{"formula": "NaLiS", "sg": "P4/nmm", "xc": "r2SCANh", "calculated band gap [eV]": 4.47}
{"formula": "KLaP2S6", "sg": "P2_1", "xc": "DFT-r2SCAN", "atomic volume [Å³/atom]": 25.1, "measured": "KLaP2S6 (P21/c): volume = 24.10 Å³/atom (169 K, diffraction)"}
{"formula": "Ba2Fe2O5", "sg": "Ama2", "xc": "r2SCAN+U", "atomic volume [Å³/atom]": 15.1}
{"formula": "AlGeSbO6", "sg": "P4_2nm", "xc": "DFT-r2SCAN", "atomic volume [Å³/atom]": 9.9}
{"formula": "KVSb", "sg": "P4/nmm", "xc": "DFT-r2SCAN", "atomic volume [Å³/atom]": 29.6}
{"formula": "MgAl2S4", "sg": "Imma", "xc": "DFT-r2SCAN", "crystal density [g/cm3]": 2.63, "formation energy ΔEcp relative to the most competing phases [meV/atom]": 45, "energy of cohesion [eV per atom]": 4.31}
{"formula": "YCo5", "sg": "P6/mmm", "xc": "DFT-r2SCAN", "crystal density [g/cm3]": 7.68, "formation energy ΔEcp relative to the most competing phases [meV/atom]": 16, "energy of cohesion [eV per atom]": 4.71, "DOS(EF) [per eV per atom]": 0.87, "measured": "density = 7.59 g/cm³ (hexagonal)"}
{"formula": "CaAuIn2", "sg": "Cmcm", "xc": "DFT-r2SCAN", "calculated band gap [eV]": 0.00, "measured": "band gap = 0 eV (metallic, no gap)"}
{"formula": "TlCoF6", "sg": "P-1", "xc": "DFT-HSE06", "calculated band gap [eV]": 3.74}
{"formula": "CeCo2Si2", "sg": "I4/mmm", "case": "no spin", "xc": "DFT-r2SCAN", "crystal density [g/cm3]": 6.98, "energy of cohesion [eV per atom]": 5.23, "DOS(EF) [per eV per atom]": 0.96}
{"formula": "SrNiGe3", "sg": "I4mm", "xc": "DFT-r2SCAN", "atomic volume [Å³/atom]": 19.0}
{"formula": "CsNaBaO2", "sg": "P-3m1", "xc": "rev-vdW-DF2", "ΔEf [eV per atom]": -1.83}
{"formula": "KCuF5", "sg": "P21", "xc": "DFT-r2SCAN", "atomic volume [Å³/atom]": 13.6}
{"formula": "NaTmF4", "sg": "P4/nbm", "xc": "DFT-r2SCAN", "atomic volume [Å³/atom]": 12.6}
{"formula": "Mg3FeO4", "sg": "P-1", "xc": "r2SCAN+U", "calculated direct band gap [eV]": 3.21}
{"formula": "UTa3C2N2", "sg": "P6_3/mmc", "xc": "DFT-r2SCAN", "atomic volume [Å³/atom]": 11.8}